formula & space group & case & functional & remark & result & expt. \\
\hline
Mg2Zn2S3Se & P3m1 & +0.8% biaxial strain in the (10-10) plane & DFT (PBEsol) & - & cell parameter along the c axis 13.06 Å; density ρ 3.384 g/cm3; average nearest-neighbor distance 2.383 Å; shortest Zn–X distance (X in the first shell) 2.328 Å; maximum first-shell bond length around zinc 2.381 Å; out-of-plane strain ε$_{⊥}$ for the (10-10) orientation -0.778 % & - \\
InAlS$_{3}$ & P6$_{3}$/mmc & -0.5% [11-20] uniaxial strain & DFT (PBEsol) & - & cell parameter along the c axis 15.22 Å; density ρ 3.877 g/cm3; average nearest-neighbor distance 2.414 Å; shortest S–X distance (X in the first shell) 2.270 Å; maximum first-shell bond length around sulfur 2.654 Å; avg. transverse strain ε$_{T}$ 0.188 % & - \\
corundum vanadium sesquioxide & R-3c & -3% biaxial strain parallel to (10-10) & DFT (PBEsol) & - & cell parameter along the c axis 13.82 Å; density ρ 5.430 g/cm3; average nearest-neighbor distance 1.921 Å; shortest V–X distance (X in the first shell) 1.919 Å; maximum first-shell bond length around vanadium 2.012 Å; out-of-plane strain ε$_{⊥}$ for the (10-10) orientation 3.671 % & unstrained V2O3 (corundum, R-3c): density 4.87 g/cm³ (given as specific gravity); unstrained V2O3 (karelianite, R-3c): a = 4.954, c = 14.008 Å \\
RhPtCu$_{6}$ & P-6m2 & +1% biaxial strain parallel to (10-10) & DFT (PBE) & - & cell parameter along the c axis 4.316 Å; density ρ 10.86 g/cm3; average nearest-neighbor distance 2.606 Å; shortest Cu–X distance (X in the first shell) 2.586 Å; maximum first-shell bond length around copper 2.743 Å; out-of-plane strain ε$_{⊥}$ for the (10-10) orientation -1.268 % & - \\
L10 AgAu & P4/mmm & +1% [100] uniaxial strain & r2SCAN meta-GGA & - & cell parameter along the c axis 4.152 Å; density ρ 14.53 g/cm3; average nearest-neighbor distance 2.881 Å; shortest Ag–X distance (X in the first shell) 2.881 Å; maximum first-shell bond length around silver 2.917 Å; avg. transverse strain ε$_{T}$ -0.418 % & - \\
HfZr$_{2}$S$_{6}$ & P-3m1 & -2.4% biaxial strain parallel to (10-10) & DFT-LDA & - & cell parameter along the c axis 8.366 Å; density ρ 5.905 g/cm3; average nearest-neighbor distance 2.494 Å; shortest Hf–X distance (X in the first shell) 2.478 Å; maximum first-shell bond length around hafnium 2.751 Å; out-of-plane strain ε$_{⊥}$ for the (10-10) orientation 1.689 % & - \\
tin(IV) fluoride (SnF$_{4}$) & I4/mmm & +1.6% biaxial strain parallel to (001) & r2SCAN+D3(BJ) & doubtful & cell parameter along the c axis 7.691 Å; shortest F–X distance (X in the first shell) 1.895 Å; out-of-plane strain ε$_{⊥}$ for the (001) orientation -0.137 % & unstrained SnF4 (I4/mmm): c = 7.924 Å (powder, Guinier-de Wolff X-ray diffraction) \\
rhombohedral potassium niobate & - & -0.5% [11-20] uniaxial strain & DFT (PBE) & - & cell parameter along the c axis 7.062 Å; density ρ 4.463 g/cm3; average nearest-neighbor distance 2.067 Å; shortest Nb–X distance (X in the first shell) 1.877 Å; maximum first-shell bond length around niobium 1.903 Å; avg. transverse strain ε$_{T}$ 0.212 % & unstrained KNbO3 (distorted perovskite, Amm2): density 4.62 g/cm³ \\